First-principles data

When hexagonal NScZr (#187) is calculated with phonons alone in r2SCAN, at 300 K, the electron MFP at 300 K (r²SCAN, incl. SOC correction if any) is 10.0 nm and the phonon contribution to the electrical resistivity at 300 K is 48.06 uOhm cm. We ran r2SCAN meta-GGA on trigonal H₆MgZr₂ (#164) and found that its heat of formation is -0.5 eV per atom. We ran an optimally tuned hybrid (PBE-based, with a spin-orbit correction) on cubic double perovskite Ba₂O₆ScTa and found that its theoretical band gap indirectness (E_dir − Eg) from the optimally tuned hybrid is 0.00 eV. We ran r2SCAN meta-GGA on monoclinic Fe₆HSi₆ (#4) and found that its magnetic moment is 0.4 Bohr magnetons per atom. When tetragonal AuGaTe₄Zn₂ (#121) (temperature: 300) is calculated with Boltzmann equation in PET-MAD, on a structure that the potential relaxed and DFT didn't, the phonon ⟨Γ/ω⟩ at 300 K (MLIP, BTE) is 10.16 %. We ran r2SCAN meta-GGA on a (001)-oriented tetragonal Au₃GdO₆ surface (#88) and found that its surface energy γ is 1.4 J m⁻². We ran r2SCAN+U on triclinic Ba₈Fe₇GaO₂₈Si₄ (#1) (remark: the magnetic order is undecided) and found that its magnetic moment is 0.1 Bohr magnetons per atom. We ran r2SCAN meta-GGA on trigonal B₂Mg₆N (#164) and found that its magnetic moment is 0.0 Bohr magnetons per atom. When triclinic CsNO₂₆SbTaW₆ (#1) is calculated with r2SCAN+U, the theoretical VBM–CBM gap is 2.3 eV. We ran r2SCAN meta-GGA on a (111)-oriented monoclinic BaCaN₄ surface (#12) and found that its workfunction is 1.8 eV. We ran r2SCAN+rVV10 on orthorhombic S₂Si₄Te (#31) and found that its heat of formation is -0.2 eV per atom. We ran r2SCAN meta-GGA on monoclinic O₂Sc₂Te (#11) and found that its average volume per atom is 17 Å³/atom. When hexagonal B₉Re₃Ru₂Ti (#189) is calculated with r2SCAN meta-GGA, the average volume per atom is 10 Å³/atom. When orthorhombic ClF₂Ga (#74) (no spin) is calculated with r2SCAN+rVV10, the heat of formation is -2.3 eV per atom. When monoclinic GaMgN₃Ti (#9) is calculated with r2SCAN meta-GGA, the K0 is 162 GPa. When tetragonal GaInMg₂N₄Sr (#84) is calculated with r2SCAN meta-GGA, the magnetic moment is 0.0 Bohr magnetons per atom. When orthorhombic CaO₅V₂ (#59) is calculated with r2SCAN+U, the magnetic moment is 0.0 Bohr magnetons per atom. When rhombohedral C₆ScTi₂W₃ (#160) (spin-orbit: if heavy) is calculated with Eliashberg theory (on r2SCAN's linear response, with PBEsol's spin-orbit correction), the isotropic Eliashberg Tc is 5.1 K, the r2SCAN superconducting critical temperature from the anisotropic Eliashberg equations with any spin–orbit coupling (SOC) correction applied is 6.2 K, the electron-phonon coupling strength is 0.69, the logarithmic average phonon frequency ω_log in r2SCAN, including any spin-orbit correction is 21.1 meV, the linear specific heat coefficient γel (r2SCAN, incl. any SOC correction) is 9.91 mJ/(mol K²) and the clean-limit London penetration depth (r2SCAN, with any spin-orbit correction) is 101 nm. When monoclinic AsGa₂Hf₄Ni₄Sb (#6) is calculated with r2SCAN meta-GGA, the magnetic moment is 0.0 Bohr magnetons per atom. When LaFeSi3 (I4mm) is calculated with r2SCAN meta-GGA, the heat of formation is -0.5 eV per atom. When monoclinic SbTe₆Y₃ (#12) is calculated with r2SCAN meta-GGA, the optical dielectric constant is 10.87. We ran HSE06 hybrid DFT on InAl2F7 (Pmc21) and found that its theoretical direct band gap is 2.11 eV. We ran r2SCAN+rVV10 on a (011̄5)-oriented rhombohedral AlBr₆Sc surface (#146) and found that its surface energy γ is 0.2 J m⁻². When trigonal CdMnS₂ (#156) (temperature: 300) is calculated with r2SCAN meta-GGA (remark: without scattering by spins), the κL along the highest-κ direction at 300 K (r2SCAN, BTE) is 9.53 W/m-K, the directionally averaged lattice thermal conductivity κl at 300 K for a monoisotopic composition (Peierls–Boltzmann equation, r2SCAN) is 8.54 W/m-K, the a-axis lattice thermal conductivity at 300 K (r2SCAN, phonon BTE) is 9.53 W/m-K, the lattice thermal cond. κ_latt ∥ b (T = 300 K, r2SCAN, Boltzmann eq.) is 9.53 W/m-K and the κL along c at 300 K (r2SCAN-BTE) is 5.99 W/m-K. We ran r2SCAN meta-GGA on cubic BZO and found that its heat of formation is -3.6 eV per atom. Experiment gives it a formation enthalpy of -1780 kJ/mol (298 K, Barin's thermochemical tables). When the (100) surface of Zn4Sb2Te3 (P-4m2) is calculated with r2SCAN+rVV10, the surface energy γ is 0.4 J m⁻². When infinite-layer FeO₂Sr is calculated with r2SCAN+U, the shear elastic modulus is 68 GPa and the tensile modulus is 170 GPa. When the (10-10) surface of AgCuGa2O4 (P-6m2) is calculated with r2SCAN meta-GGA, the surface energy γ is 0.9 J m⁻². We ran HSE06 hybrid DFT on tetragonal Al₂As₄HgSn (#121) and found that its heat of formation is -0.3 eV per atom. When monoclinic AlBaO₆TiY (#8) is calculated with r2SCAN meta-GGA, the heat of formation is -3.5 eV per atom. We ran MPB, on r2SCAN with the gap of HSE06 on AlSn2Ge2TaO12 (Cmm2) and found that its lower wavelength bound of a waveguide's anomalous-dispersion regime is 568 nm. When trigonal V₂CH (#164) is calculated with r2SCAN meta-GGA, the r2SCAN square-wire resistivity ρ (w = 8 nm, T = 300 K) is 19.6 uOhm cm.